First-principles data

| crystal | space group | case | expt. | method | remark | result |
|---|---|---|---|---|---|---|
| SmNiGe | I4₁md, tetragonal | - | - | r2SCAN | - | crystal density 7.99 g/cc; density of states at the Fermi level 0.713 per eV per atom |
| Ge(111) surface with 2/3 ML of F and 1/3 ML of As at a strain of +3% | - | - | - | VASP (PBE) | - | reaction energy for surface grafting -0.199 eV per site |
| Ti₃B₂C₂ | R3̄m, rhombohedral | - | - | PBEsol | - | formation energy -1.00 eV/atom |
| PrNiGe | I4₁md, tetragonal | - | - | PBEsol | - | crystal density 7.57 g/cc; density of states at the Fermi level 0.78 per eV per atom |
| GdOCl | R3̄m, rhombohedral | - | - | r²SCAN+rVV10 | - | crystal density 5.82 g/cc; energy above the convex hull of competing phases 44 meV per atom; cohesive energy per atom 6.24 eV/atom |
| ZrTa₂B₆ | P6/mmm, hexagonal | interstitial hydrogen atom (Hᵢ) | - | r2SCAN | - | single-atom hydrogen binding energy in the host -2.32 eV; ΔV_rel(H_i) 2.9 Å^3; ΔM_tot of the cell on adding one H atom 0.00 μ_B |
| Ac₂SbTe | P4/mmm, tetragonal | - | - | r2SCAN | - | crystal density 7.59 g/cc; energy above the convex hull of competing phases 9 meV per atom; cohesive energy per atom 4.65 eV/atom; density of states at the Fermi level 0.38 per eV per atom |
| La₅Sn₃ | I4/mcm, tetragonal | - | - | PBE | - | formation energy -0.70 eV/atom |
| Y4CuSe3 | I4/mmm | - | - | r²SCAN+rVV10 | - | magnetization M 0.00 μ_B/atom |
| NdInTe₃ | Cmcm, orthorhombic | - | - | r2SCAN | - | formation energy -1.04 eV/atom |
| AcRh₃B | Pm3̄m, cubic | (110)-oriented surface | - | r²SCAN+rVV10 | - | vacuum work function 3.29 eV |
| NiPdAs | P-62m | - | NiPdAs (majakite): density 10.42 g/cm³ (X-ray density) | r2SCAN | - | crystal density 9.64 g/cc; cohesive energy per atom 4.18 eV/atom; density of states at the Fermi level 0.62 per eV per atom |
| HfO2: polar orthorhombic HfO2 with 1 La, 1 O and 1 Ta added, and 2 Hf removed, in charge state −2, structure fc5a81 | - | - | - | Our DFT code (PBEsol) | - | energy relative to the starting structure 0.48 eV |
| Si–NH–Si(O)(O) dimer functionalized with HO– (left) and –OH (right) at −0.5% applied strain | - | - | - | PBE | - | strain plus steric repulsion energy -0.01 eV per dimer; IP 4.22 eV |
| BaI₂ | Fm3̄m, cubic | - | BaI2 (Pnma): volume 42.18 Å³/atom (diffraction) | r2SCAN | - | mean atomic volume 48.0 Å^3/atom |
| PaIr₃B₂ | P6/mmm, hexagonal | - | - | r2SCAN | the magnetic order is undecided | largest atomic magnetic moment 0.78 μ_B; volume magnetization μ0M 0.13 T; absolute DOS spin polarization at EF 12 %; energy of the lowest non-ferromagnetic order relative to the ferromagnetic state -3 meV per magnetic atom |
| Ca3SbO | Pm-3m | (211) surface | - | PBE | - | vacuum work function 2.81 eV |
| CsY₂Te₃ | P6̄m2, hexagonal | - | - | PBE | - | formation energy -1.38 eV/atom |
| Mo2AlB2 | P4/mbm | - | - | r2SCAN | - | magnetization M 0.00 μ_B/atom |
| orthorhombic La₂Ti₂O₇ | Cmc2₁, orthorhombic | - | La2Ti2O7 (monoclinic layered perovskite, P21): density 5.78 g/cm³ (theoretical density from unit cell) | r2SCAN | - | crystal density 5.78 g/cc; energy above the convex hull of competing phases 6 meV per atom; cohesive energy per atom 7.01 eV/atom |
| AgSc₄InS₈ | F4̄3m, cubic | - | - | HSE06 | - | computed minimum direct band gap 1.29 eV |
| CdUO₄ | R3̄m, rhombohedral | - | CdUO4 (Cmmm): volume 14.09 Å³/atom (diffraction) | r²SCAN+rVV10 | - | mean atomic volume 12.4 Å^3/atom |
| BaGaSiH | P3m1 | - | - | r²SCAN+rVV10 | - | formation energy -0.55 eV/atom |
| Mg₄Rh₄Ir₃P₆ | Pm3̄n, cubic | - | - | PBEsol | - | formation energy -0.76 eV/atom |